Simulation summary

Compound; Symmetry; Method; Result; expt.
GeO6TeZn; P312, #149; r2SCAN; magnetization M 0.00 μB per atom; -
chalcopyrite zinc tin diphosphide; I-42d, #122; r2SCAN with independent particles and r2SCAN's gap, at long wavelengths; "static birefringence Δn (IPA) 0.024; independent-particle refractive index in the long-wavelength limit 3.29"; -
AsGePt; P2_1/c, #14; HSE06; heat of formation -0.54 eV/atom; -
AgGaGeSe4; I-4, #82; r2SCAN; theoretical bandgap 1.66 eV; Ag0.5Ga0.5Ge0.5Se2 (alloy, I-42d): band gap 2.01 eV (UV-Vis diffuse reflectance)
Ca4GeO6; R-3c, #167; r2SCAN; magnetization M 0.00 μB per atom; -
CrSi2-type niobium digermanide; -; r2SCAN; "ρ 8.15 g/cm^3; formation energy with respect to competing phases -33 meV/atom; cohesive energy Ec 5.06 eV/atom; Fermi-level density of states 0.47 per eV per atom"; density 8.2 g/cm³ (CrSi2 type, x-ray density)
BaS2 (barium disulfide); C2/c, #15; r2SCAN, averaged at 300 K; mean hole effective mass mh* 2.05 m_0; -
GaIS; Pca2_1, #29; HSE06+D3; V/N 29.1 Å³ per atom; -
Pb2HfO4; P21/c; r2SCAN; effective mass of electrons 0.82 m_0; -
Cl2K4S3; Pmc2_1, #26; r2SCAN+rVV10; "ρ 2.11 g/cm^3; formation energy with respect to competing phases 21 meV/atom; cohesive energy Ec 3.26 eV/atom"; -
Ir3SeTe5; P31m, #157; r2SCAN+rVV10; magnetization M 0.00 μB per atom; -
INbO2; Ama2, #40; r2SCAN+rVV10; "ρ 5.42 g/cm^3; formation energy with respect to competing phases -20 meV/atom; cohesive energy Ec 5.71 eV/atom"; -
GaInO6Te; P312, #149; a calculation of effective masses (r2SCAN on HSE06's structure, without spin-orbit coupling); "mh* along the lightest direction 1.93 m_0; mh* along the heaviest direction 26.35 m_0; splitting between the top two valence bands at the VBM 0.34 eV; smallest splitting between the lowest and next conduction bands near the conduction band minimum 4.76 eV; closest approach in energy of the top valence band to the next lower band around the VBM 0.03 eV"; -
AlSe2Tl; I4/mcm, #140; HSE06+D3; V/N 24.7 Å³ per atom; -
antiperovskite Ca3OSn; -; r2SCAN+rVV10; V/N 22.1 Å³ per atom; volume 22.59 Å³/atom (diffraction)
Li2S4SnSr; I-42m, #121; r2SCAN; "ρ 3.23 g/cm^3; formation energy with respect to competing phases -21 meV/atom; cohesive energy Ec 3.93 eV/atom"; density 3.296 g/cm³ (tetragonal, calculated from X-ray cell)